CdMoF6 (R-3)
functional: BEEF-vdW
maximum spin magnetic moment on a single atom: 1.712 μB

CuAgCoBr4 (I-4)
functional: r2SCAN
maximum spin magnetic moment on a single atom: 2.500 μB

Na2MnSnS4 (I-4)
functional: HSE06
maximum spin magnetic moment on a single atom: 4.462 μB

LiRuF6 (P312), +2.4% biaxial strain in the (0001) plane, other dimensions held
functional: r2SCAN-L
maximum spin magnetic moment on a single atom: 2.083 μB
strain-induced change in total energy: 1.399 meV per atom
⟨σ∥⟩ (tension positive): 1.858 GPa

Ba2ErPO6 (Fm-3m)
functional: r2SCAN
maximum spin magnetic moment on a single atom: 2.840 μB

Ba4ZnCuO6 (C2/m)
functional: optB86b-vdW
maximum spin magnetic moment on a single atom: 0.468 μB

Ba2RuTlO6 (Fm-3m)
functional: v2-sregTM
remark: not the ground state
maximum spin magnetic moment on a single atom: 1.958 μB

Sc3VO6 (R3)
functional: HSE06
maximum spin magnetic moment on a single atom: 1.654 μB
mixing energy relative to V2O3 and Sc2O3 in the R-3c structure: 10.93 meV per atom

Cs2MnF5 (P4/mmm)
functional: HISS
maximum spin magnetic moment on a single atom: 3.472 μB

CuFe2IO6 (R3)
functional: PBEsol
maximum spin magnetic moment on a single atom: 3.480 μB

MnO (Cmc21), -1% biaxial strain in the (001) plane
functional: vdW-DF-cx
maximum spin magnetic moment on a single atom: 4.179 μB
measured: unstrained MnO (rock-salt, Fm-3m): ordered moment 4.7 μB (for Mn)

Ba2LaRuO6 (R-3), ε_biax = +1.5% in the (0001) plane
functional: PBEsol
remark: not the ground state
maximum spin magnetic moment on a single atom: 1.670 μB
strain-induced change in total energy: 4.088 meV per atom
⟨σ∥⟩ (tension positive): 2.865 GPa
measured: unstrained Ba2LaRuO6 (P-1): ordered moment 1.96 μB (powder, for Ru, neutron diffraction)